DFT results

Formula; Space group; Case; Functional; Remark; Result; measured
AlNiScO4; No. 74; -; DD-r2SCANH; not the ground state; "calculated widest gap near the Fermi level 5.505 eV; calculated gap between filled and empty levels 5.505 eV; largest spin moment on one atom 1.754 μB"; -
Sn2HfSiO8; No. 119; neutral Hf vacancy, periodic cell with 48 atoms; HSE12; -; "calculated widest gap near the Fermi level 2.223 eV; calculated gap between filled and empty levels 0.000 eV; net spin moment of the cell 4 μB; largest spin moment on one atom 0.473 μB"; -
AlInSb2; No. 6; -; HSE06 hybrid DFT; -; "calculated widest gap near the Fermi level 1.228 eV; calculated gap between filled and empty levels 1.228 eV"; -
ilmenite-type SnZnO3; No. 148; vanadium atom occupying a Zn lattice site, with 12.5% vanadium; r2SCAN meta-GGA; -; "calculated widest gap near the Fermi level 2.285 eV; calculated gap between filled and empty levels 0.000 eV"; undoped SnZnO3 (R-3): band gap = 3.7 eV (powder, optical absorption)
Ga3In3Sc2N8; No. 8; neutral Ga vacancy (site 3 of 3), periodic cell with 32 atoms; HSE12s; doubtful: the cell, or its vacuum, may be too small for this result; "calculated widest gap near the Fermi level 1.580 eV; calculated gap between filled and empty levels 1.580 eV; net spin moment of the cell 1 μB; largest spin moment on one atom 0.582 μB"; -
BiYO2F2; No. 115; neutral F vacancy, periodic cell with 24 atoms; HSE06 hybrid DFT; -; "calculated widest gap near the Fermi level 1.229 eV; calculated gap between filled and empty levels 0.732 eV; net spin moment of the cell 1 μB; largest spin moment on one atom 0.146 μB"; -
Ba3SrNb2O9; P-3m1; Sn substituting for Nb, 1 in 4; HSE06 hybrid DFT; -; "calculated widest gap near the Fermi level 3.425 eV; calculated gap between filled and empty levels 0.000 eV; net spin moment of the cell 1 μB; largest spin moment on one atom 0.310 μB"; -
BaCu2GeS4; P3121; neutral Cu vacancy, 24-atom cell; HSE06 hybrid DFT; doubtful: the run may have ended in a false, metastable or unconverged electronic or spin state; "calculated widest gap near the Fermi level 2.385 eV; net spin moment of the cell 0.000 μB; largest spin moment on one atom 0.000 μB"; undoped BaCu2GeS4 (P3121): band gap = 2.49 eV (UV-vis diffuse reflectance)
AlBaBO3F2; No. 176; neutral B vacancy, periodic cell with 48 atoms; DD-r2SCANH; doubtful; calculated widest gap near the Fermi level 5.568 eV; undoped AlBaBO3F2 (P-62c): optical gap = 7.52 eV (UV absorption edge)
Ag2Cs3Cl3Br2; No. 69; Se atom occupying a Cl lattice site (next to 6 Cs), 1 in every 9 substituted; r2SCAN meta-GGA; doubtful: the run may have ended in a false, metastable or unconverged electronic or spin state; "calculated widest gap near the Fermi level 1.778 eV; calculated gap between filled and empty levels 0.507 eV"; -
O1-NiO2; No. 164; -; r2SCAN+rVV10; -; "calculated widest gap near the Fermi level 1.260 eV; calculated gap between filled and empty levels 1.260 eV"; -
HfCs2BrI5; No. 107; Cl atom occupying a Br lattice site, 1 in every 4 substituted; HSE06 hybrid DFT; -; "calculated widest gap near the Fermi level 3.123 eV; calculated gap between filled and empty levels 3.123 eV"; -
Zr2SSe3; -; sheet; GFN1-xTB (tight binding); -; "calculated widest gap near the Fermi level 0.717 eV; calculated gap between filled and empty levels 0.717 eV"; -
Sb4O5Cl2; No. 14; S atom occupying a Cl lattice site, 1 in every 8 substituted; DFT (PBEsol); -; "calculated widest gap near the Fermi level 1.962 eV; calculated gap between filled and empty levels 0.197 eV"; undoped Sb4O5Cl2 (P21/c): band gap = 3.4 eV (powder, UV-vis absorption edge)
VAlO4; No. 30; neutral O vacancy (next to 1 Al and 1 V), periodic cell with 24 atoms; HSE06 hybrid DFT; -; "calculated widest gap near the Fermi level 2.246 eV; calculated gap between filled and empty levels 2.246 eV; net spin moment of the cell 2 μB; largest spin moment on one atom 0.808 μB"; -
GaP; -; B atom occupying a Ga lattice site, 1 in every 27 substituted; PBE0; -; "calculated widest gap near the Fermi level 2.981 eV; calculated gap between filled and empty levels 2.981 eV"; undoped GaP (zinc blende, F-43m): band gap = 2.26 eV (indirect)